Calculated properties

YMnC₂ (No. 63), +−+− spin arrangement by DFT-r2SCAN (remark: doubtful) => mean atomic volume 12 Å^3/atom
ordered Sc₀.₅Al₀.₅N (No. 12) by DFT-PBEsol => mean atomic volume 10 Å^3/atom
W₂MoCo₃ (No. 25), (010) plane strained biaxially by +1.2% by HISS => mean atomic volume 13 Å^3/atom
ordered PbTe₀.₅S₀.₅ (No. 123) by optB88-vdW => mean atomic volume 31 Å^3/atom
6H-ZnS, (10-10) plane strained biaxially by +2% by DFT-r2SCAN => mean atomic volume 20 Å^3/atom [observed: unstrained ZnS (8-layer polytype, P63mc): volume = 19.71 Å³/atom (diffraction)]
PbS (Amm2), +1.5% biaxial strain in the (001) plane by DFT-r2SCAN => mean atomic volume 31 Å^3/atom [observed: unstrained PbS (Fm-3m): volume = 26.06 Å³/atom (250 K, diffraction)]
NbZrW₂C₄ (No. 74), Imma atomic arrangement with 62% mixed pairs by MACE-MPA-0 (machine-learned potential) => mean atomic volume 11 Å^3/atom
rocksalt InSb, P = 1 GPa by vdW-DF3-opt2 => mean atomic volume 28 Å^3/atom [observed: InSb (F-43m) at ambient pressure: volume = 33.98 Å³/atom (diffraction)]
InGaAl6Sb8 (Cm) by DFT-r2SCAN => mean atomic volume 30 Å^3/atom
PbGe₃ (No. 115), (110) plane strained biaxially by -1% by DFT-PBEsol => mean atomic volume 27 Å^3/atom
Pd₉Ni₂Se (No. 123) by MACE-MPA-0 (machine-learned potential) => mean atomic volume 15 Å^3/atom
Ca₂Zn₄AlSn₃ (No. 21) by DFT (LDA) => mean atomic volume 21 Å^3/atom
CO₂ (No. 136), P = 0.5 GPa by r²SCAN+D3(BJ) (remark: doubtful: two programs disagree under rVV10) => mean atomic volume 13 Å^3/atom [observed: CO2 (Pa-3) at ambient pressure: volume = 14.82 Å³/atom (150 K, diffraction)]
TiMnSe4 (P2/m) by rev-vdW-DF2 => mean atomic volume 21 Å^3/atom
Pd7Ge (Fm-3m) by GFN1-xTB (tight binding) => mean atomic volume 15 Å^3/atom
Cs₂NbBr₄I₂ (No. 139) by DFT-r2SCAN => mean atomic volume 39 Å^3/atom